First-principles data

SrCaTa$_2$O$_6$ (P4/mmm) by SevenNet-l3i5 (machine-learned potential) (remark: without LO-TO splitting) -> highest optical phonon frequency at Γ 720 cm^-1
NiPS$_4$, sheet by LDA -> E$_{form}$ -0.30 eV per atom
potassium thioantimonate (I$\bar{4}$3m) by r²SCAN -> E$_{form}$ -1.07 eV per atom
GeBi$_2$Te$_4$, sheet by HSE06@PBE -> calculated band gap 1.39 eV
Li4NiHg2Sn (R3m), +0.8% uniaxial strain along [0001] by PBEsol -> electronic DOS in a window of about ±0.2 eV centered on the Fermi energy 0.338 states/eV per atom, strain energy 0.266 meV/atom, uniaxial stress (tension positive) 0.715 GPa
VWS₄ (P6̄m2), under uniaxial strain of +1% in the [11̄00] direction by PBE+D3(BJ) -> electronic DOS in a window of about ±0.2 eV centered on the Fermi energy 0.303 states/eV per atom, spin polarization around the Fermi energy -39.79 %, largest local magnetic moment (spin contribution) 0.704 Bohr magnetons, strain energy 1.004 meV/atom, uniaxial stress (tension positive) 2.027 GPa
Ca$_2$LaFeO$_6$ (R$\bar{3}$), under biaxial strain of -3.6% in the (0001) plane, other dimensions fixed by PBE+U -> magnetic moment 0.30 Bohr magnetons per atom
hydrogen sulfide (P4$_2$nm) by rev-vdW-DF2 -> average volume per atom 14.2 Å^3/atom [measured: H2S (P42): volume 15.50 Å³/atom (diffraction)]